Calculated properties

Cr2F5 (C2/c), spins ferromagnetic by DFT-PBE => magnetization M 1.00 μB/atom
L12 Fe₃Ni by PW91 => magnetization M 1.47 μB/atom
cubic KCrF₃, at a pressure of 8 GPa by DFT-PBEsol => magnetization M 0.80 μB/atom
HfMoTi₂O₈ (Cmmm, #65) by BLYP => magnetization M 0.17 μB/atom
CdMnS₂ (Cm, #8), -2.4% strain along [010], no Poisson relaxation by DFT (LDA) => magnetization M 0.00 μB/atom
MoCo₂ (Fd3̄m, #227) by BLYP => magnetization M 0.41 μB/atom
NiFe (R3̄m, #166) by SCAN => magnetization M 1.75 μB/atom [experiment: Fe0.5Ni0.5 (alloy, Fm-3m): saturation moment per atom = 1.69 μB (experimental value quoted from Swartzendruber et al.)]
CrN (I4/mmm, #139), biaxially strained by +1.2% in the (001) plane by PW91 => magnetization M 0.00 μB/atom
Mn₃Co₃Pt₂ (P4mm, #99), uniaxial strain ∥ [110]: +1.2% by DFT (LDA) (remark: not the ground state) => magnetization M 2.01 μB/atom
GdCo2Sn4 (Pnma) by PBE+U => magnetization M 1.01 μB/atom
TiPtAl₂ (Fm3̄m, #225) by AM05 => magnetization M 0.50 μB/atom
Bi₂FeAlO₆ (R3̄, #148), biaxially strained by -1% in the (0001) plane by DFT-PBE => magnetization M 0.50 μB/atom
WMn₂Al (Fm3̄m, #225) by DFT-PBE => magnetization M 0.25 μB/atom
Sr₂MgReO₆ (Fm3̄m, #225) by DFT-PBE => magnetization M 0.10 μB/atom
Sr₃FeN₃ (P6₃/m, #176) by DFT-PBE => magnetization M 0.00 μB/atom
monoclinic NaNiO₂ by DFT (LDA) => magnetization M 0.25 μB/atom